PBEsol predicts that Ta_Hf (site 2 of 2) in rhombohedral Hf3Ti4C7 (R-3m, no. 166) (11.1% Ta) has a density of electronic states g(E) within roughly 0.4 eV on either side of the Fermi level of 0.159 states/eV per atom.
rMS-RPBEl gives Fe4Co (P-3m1) a density of electronic states g(E) within roughly 0.4 eV on either side of the Fermi level of 1.423 states/eV per atom.
HSE06 predicts that Cu2ZnZrSe4 (I-42m) has a photon energy at which the absorption coefficient reaches 10 μm⁻¹ of 2.630 eV, a reflectance at 589 nm of 30.31 %, a 589 nm refractive index of 3.449, an extinction coefficient at 589 nm of 0.056, a 193 nm refractive index of 2.178 and an extinction coefficient at 193 nm of 1.876.
OFR2 gives orthorhombic Zr3TiNb2Sn2Pb (Amm2, no. 38) a density of electronic states g(E) within roughly 0.4 eV on either side of the Fermi level of 0.926 states/eV per atom.
HSE12s predicts that a (10-10) slab of Ta2W9Mo (about 8 Å thick ({211} on the underlying cubic axes), with Co for the outermost W) (remark: doubtful) has a WF of 4.1 eV.
DD-r2SCANH predicts that Sb_Se in chalcopyrite AgAlSe2 (1 in 16) has a calculated widest gap in the density of states around EF of 1.219 eV, a calculated energy separation between the highest filled and lowest empty states of 1.219 eV, a total spin magnetic moment of the cell of 1 μB and a maximum spin magnetic moment on a single atom of 0.294 μB. Experiment gives undoped AgAlSe2 (I-42d) a band gap of 2.55 eV.
PBEsol gives the (10-10) face of trigonal Y3AsS2 (P-3m1, no. 164) (3.4 Å film) (remark: doubtful) a density of electronic states g(E) within roughly 0.2 eV on either side of the Fermi level of 0.160 states/eV per atom.
PBEsol gives the (11-20) surface of Al4PAsSb2 (P3m1) (8.3 Å film) a calculated bandgap energy of 1.2 eV.